At the hybrid DFT (HSE06) level, trigonal ScInGa2O6 (space group #164) shows a theoretical bandgap of 3.8 eV.
At the DFT (LDA) level, monoclinic ordered Mg0.5Zn0.5Se (space group #8) (uniaxial strain ε = +1.2% along [001]) shows a theoretical bandgap of 1.6 eV.
According to HSE06@PBE, a free-standing 2D crystal of MoCl3 (+3.6% equibiaxial in-plane strain) has a theoretical minimum vertical band gap of 0.658 eV and a largest local magnetic moment (spin contribution) of 0.000 μB.
At the DFT-PBEsol level, rhombohedral CdSnO3 (space group #155) (uniaxial ε_[1-100] = +2.25%, ε_⊥ = 0) shows a total energy per atom referenced to zero strain of 4.413 meV per atom and a uniaxial normal stress (compression negative) of 5.117 GPa.
At the PET-MAD-S 1.6 (machine-learned potential) level, SrLa (space group Pm-3m) shows an energy difference ΔE with respect to the Cmmm phase of 19.67 meV per atom.
Experiment gives unstrained Ta3AlC2 (P63/mmc) a volume of 13.32 Å³/atom (293 K, diffraction). According to PET-MAD-S 1.6 (machine-learned potential), Ta3AlC2 (space group P63/mmc) (+1% uniaxial strain along [1-100]) has a volume per atom of 13 Å³ per atom.
According to PET-MAD-S 1.6 (machine-learned potential), C11b MoGe2 (+1% biaxial strain in (001), no Poisson relaxation) has a minimum optical phonon frequency ω_min at the Γ point (imaginary modes negative) of 173.7 cm⁻¹.
According to HSE06@PBE, monoclinic LaLuTa2O8 (space group #5) ((100) plane strained biaxially by -1.2%) has a theoretical bandgap of 5.9 eV.